Simulation summary

r²SCAN predicts that K6TiVO7 in Pc has a highest spin moment of any atom of 0.890 Bohr magnetons.

GGA-PBEsol predicts that an isolated sheet of Mn2AsPS6 has a highest spin moment of any atom of 1.975 Bohr magnetons.

PBE+U gives KFeSn3O8 in Cm a highest spin moment of any atom of 4.300 Bohr magnetons.

PBEsol+U predicts that CaMnO3 in I4/mcm has a highest spin moment of any atom of 2.705 Bohr magnetons. Measurements on CaMnO3 (perovskite, Pnma) find an ordered moment of 2.6 μB (for Mn, neutron diffraction).

GGA-PBEsol gives ilmenite-type manganese metagermanate in R-3 a highest spin moment of any atom of 4.377 Bohr magnetons. Experiment gives it an ordered moment of 4.6 μB (for Mn, 4.2 K, time-of-flight neutron powder diffraction).

rVV10 predicts that CdCl2-type cobalt chloride (+0.8% uniaxial strain along [11-20]) has a highest spin moment of any atom of 2.505 Bohr magnetons, an E_strain of 0.226 meV/atom and a uniaxial normal stress (compression negative) of 0.427 GPa. As measured, unstrained CoCl2 (rhombohedral, R-3m) has an ordered moment of 3.1 μB (for Co, neutron diffraction).

PBEsol+U predicts that Na6MnTe4 in P6_3mc (spins ferromagnetic) has a highest spin moment of any atom of 4.372 Bohr magnetons.

PBE+U predicts that KNbV2O8 in R-3 has a highest spin moment of any atom of 0.000 Bohr magnetons.

PBE+U predicts that ScCd3MnO6 in R-3c has a highest spin moment of any atom of 3.960 Bohr magnetons.

WC predicts that AgNiF4 in Cmmm has a highest spin moment of any atom of 1.063 Bohr magnetons.

GGA-PBEsol gives Cu2CoSnSe4 (copper cobalt tin selenide) in C2 (+3% biaxial strain in the (001) plane, other dimensions held) a highest spin moment of any atom of 2.082 Bohr magnetons.

r²SCAN gives Mn4CoVO8 in P-1 a highest spin moment of any atom of 4.460 Bohr magnetons.

HSEsol gives ordered MnSe0.5Te0.5 in C222 a highest spin moment of any atom of 4.250 Bohr magnetons.

GGA-PBEsol predicts that TiHf2VO8 in P2 has a highest spin moment of any atom of 0.935 Bohr magnetons.

GGA-PBEsol gives VHfZrNbO8 in I-4 (at 6 GPa) a highest spin moment of any atom of 1.349 Bohr magnetons.

DFT-LDA gives PbVO3 in P4mm (spins alternating (110) planes) a highest spin moment of any atom of 1.001 Bohr magnetons.